Computed values

Formula & Space group & Functional & Atomic volume [Å³/atom] & measured \\
\hline
GeHfO4 & F-43m & MACE-MPA-0 (machine-learned potential) & 25.6 & GeHfO4 (I41/a): volume 10.34 Å³/atom (diffraction) \\